- ZnPb3O4 (Amm2, no. 38): DFT (r2SCAN) computed band-gap energy 0.60 eV
- Sc3Ta2N5O2 (I4/mmm): hybrid DFT (HSE06) computed band-gap energy 0.74 eV
- Ti2CoAl3 (R-3m, no. 166): LAK computed band-gap energy 0.00 eV
- Mg4La4BiSb3O2 (Amm2, no. 38): DFT (r2SCAN) computed band-gap energy 0.00 eV
- monoclinic aluminum niobate (C2/m, no. 12), +1.5% axial strain along [010] at fixed cross-section: DD-PBE0 computed band-gap energy 6.00 eV
- NbMo3CN3 (P3m1, no. 156), +2.4% biaxial strain parallel to (0001): DFT-PBEsol computed band-gap energy 0.00 eV
- MnTiCl6 (R-3, no. 148), +3.38% [11-20]/[0001] shear strain: hybrid DFT (HSE06) computed band-gap energy 2.74 eV
- Ba3ZnSe4 (R-3c), +0.8% uniaxial strain along [0001]: hybrid DFT (HSE06) computed band-gap energy 2.69 eV
- Co6NiPd (Pm), Pm order with 67% unlike pairs: hybrid DFT (HSE06) computed band-gap energy 0.00 eV
- PtAl4Ga (P4/mmm, no. 123), cell parameters taken from PtAl4Si: r2SCAN+SOC computed band-gap energy 0.00 eV
- Mg2SnCdSe4 (C2/m, no. 12), +1.5% biaxial strain parallel to (010): evGW0@r2SCAN computed band-gap energy 0.94 eV
- Zn3P2O8 (Cmce, no. 64): DFT-PBEsol computed band-gap energy 3.18 eV
- NiCu3Al3 (R3m, no. 160): hybrid DFT (HSE06) computed band-gap energy 0.00 eV
- FeTeSe (P2/m): SCAN+rVV10 (remark: doubtful: the gap is so narrow that the bands may be crossed or inverted) computed band-gap energy 0.09 eV
- SnGe (C2/m, no. 12), +1.6% biaxial strain parallel to (001): DFT (r2SCAN) computed band-gap energy 0.00 eV
- Pb2GeHgTe4 (Cmmm, no. 65), cell parameters taken from Pb2SnHgTe4: hybrid DFT (HSE06) computed band-gap energy 0.00 eV
- GdAg2In (Fm-3m), +6.75% shear strain between [110] and [001]: DFT (r2SCAN) computed band-gap energy 0.00 eV
- Kr (Fm-3m), at 4 GPa: DD-RSH-CAM computed band-gap energy 11.78 eV; vs observed: Kr (solid, Fm-3m) at ambient pressure: band gap 11.7 eV (20 K, optical absorption)
- β-manganese dioxide (P42/mnm, no. 136), (001) plane strained biaxially by +1.5%, remaining dimensions unchanged: HISS computed band-gap energy 2.35 eV; vs observed: unstrained MnO2 (P42/mnm): band gap 0.26 eV (powder)
- Mn3STe2 (Imm2, no. 44): hybrid DFT (HSE06) (remark: not the ground state) computed band-gap energy 1.44 eV
- TaPt6Sn (P4/mmm, no. 123): hybrid DFT (HSE06) computed band-gap energy 0.00 eV
- SnHgZn2S4 (I-42m, no. 121), -3% biaxial strain parallel to (001): DD-PBE0 computed band-gap energy 1.72 eV
- In3GaP4 (Amm2): DFT-PBEsol computed band-gap energy 0.54 eV; vs observed: In0.75Ga0.25P (P63mc): band gap 1.6 eV (nanostructure, 10 K, photoluminescence assigned to band-to-band emission)
- Na2FeH4 (Fmmm, no. 69), spiral magnetic structure, 120° turn angle: DFT (LDA) computed band-gap energy 0.00 eV
- Y2CrTeO8 (Cmmm, no. 65): DFT (r2SCAN) computed band-gap energy 0.32 eV
- C9H8BrNO2 (P-1), at 2 GPa: r2SCAN+D4 computed band-gap energy 1.81 eV
- TaMoCo4Al2 (P4/mmm), +1.5% biaxial strain in the (001) plane, other dimensions held: MGGAC computed band-gap energy 0.00 eV
- HgN6 (P21/c, no. 14), +1.5% biaxial strain parallel to (100): HSE06+D3(BJ) computed band-gap energy 3.63 eV
- As2SnTeSe4 (P1): evGW0@r2SCAN computed band-gap energy 1.62 eV
- carbon ditelluride (Pbcn, no. 60), at 1.5 gigapascals: evGW0@r2SCAN computed band-gap energy 1.22 eV
- Ba4PbSeI2 (P2/m): optB88-vdW computed band-gap energy 0.18 eV
- L12 TiPd3 (Pm-3m, no. 221), -1.2% biaxial strain parallel to (111): TPSS computed band-gap energy 0.00 eV